Calculated properties

hybrid DFT (HSE06) run on In₂AlSb₂As (#156) finished: calculated band gap = 0.19 eV
PBE0-1/3 run on C₂N₂Te (#64), at 3 GPa finished: calculated band gap = 5.26 eV
hybrid DFT (HSE06) run on WOBr2I2 (P-1) finished: calculated band gap = 0.33 eV
HSE06+D3 run on boron monoselenide (BSe) (#166), at 4 GPa finished: calculated band gap = 2.25 eV
r²SCANh run on MgAl₂SnO₆ (#164), at 3 GPa finished: calculated band gap = 1.57 eV
DFT (LDA) run on Hf2FeAl (P4/mmm) finished: calculated band gap = 0.00 eV
GLLB-SC run on Ba₂Mg₂Sb₃ (#12) finished: calculated band gap = 0.88 eV
hybrid DFT (HSE06) run on ordered Cd₀.₆₂₅Hg₀.₃₇₅S (#156), P3m1 order with 38% unlike pairs finished: calculated band gap = 1.14 eV
AM05 run on MnNi₃Ga₂ (#164), spins parallel finished: calculated band gap = 0.00 eV
GW (G0W0 from r²SCAN) run on ReTe2Cl12 (P-1), -1.2% uniaxial strain along [001] finished: calculated band gap = 2.60 eV
TPSSh run on YAgSe₂ (#12), +1.5% biaxial strain in the (100) plane finished: calculated band gap = 2.52 eV
DFT (r2SCAN) run on NaTbSe2 (R-3m) finished: calculated band gap = 1.30 eV
hybrid DFT (HSE06) run on CrMoAs₂ (#26) finished: calculated band gap = 0.00 eV
DFT (r2SCAN) run on SrAu5Zn (I-4m2) finished: calculated band gap = 0.00 eV
hybrid DFT (HSE06) run on MgHfN₂ (#156), -1% biaxial strain in the (11-20) plane finished: calculated band gap = 3.48 eV
TPSS run on KAsHf2O6 (Amm2), at 6 GPa finished: calculated band gap = 3.54 eV
DFT (PBEsol) run on ordered Cd₀.₂₅Zn₀.₇₅O (#115), -1.5% biaxial strain in the (001) plane (remark: doubtful: the gap is so narrow that the bands may be crossed or inverted) finished: calculated band gap = 0.14 eV; vs measured: Cd0.25Zn0.75O (alloy, P63mc): band gap = 2.46 eV (film, near-band-edge luminescence)
HSE06+D3 run on TaNb2Se6H3 (Cm), Cm order with 33% unlike pairs finished: calculated band gap = 2.12 eV
RS-DDH run on C₁₀H₂₄P₂O₄ (#12), -2% uniaxial strain along [001] finished: calculated band gap = 6.87 eV
hybrid DFT (HSE06) run on Sc3Cu2Cd (P4/mmm) finished: calculated band gap = 0.00 eV
WC run on KPbTa2O6 (Fm-3m), +2% uniaxial strain along [110] finished: calculated band gap = 0.00 eV
hybrid DFT (HSE06) run on cubic perovskite PTO finished: calculated band gap = 2.72 eV
hybrid DFT (HSE06) run on Mo₃SiC (#63), on the lattice of Ta3SiC finished: calculated band gap = 0.00 eV
HISS run on MnAl₂PbO₆ (#146) (remark: not the ground state) finished: calculated band gap = 2.35 eV
DFT (LDA) run on C₂₂H₁₄N₂ (#14), at 4 GPa finished: calculated band gap = 1.96 eV
rev-vdW-DF2 run on manganese ditelluride (MnTe₂) (#64), +0.8% biaxial strain in the (001) plane finished: calculated band gap = 0.00 eV
optB88-vdW run on ZrSnPtSe3Te3 (Cm), +2.4% biaxial strain in the (100) plane finished: calculated band gap = 0.00 eV
hybrid DFT (HSE06) run on BeSn2ZnTe4 (C2/m), -3% biaxial strain in the (001) plane finished: calculated band gap = 0.00 eV
DSH run on orthorhombic indium vanadate, at 5 GPa finished: calculated band gap = 6.43 eV
MS-PBEl run on Be₃PbS₄ (#215) finished: calculated band gap = 1.20 eV
HISS run on ScNaSnS₄ (#74) finished: calculated band gap = 1.99 eV
AM05 run on NaPbCoH₆ (#216) finished: calculated band gap = 1.22 eV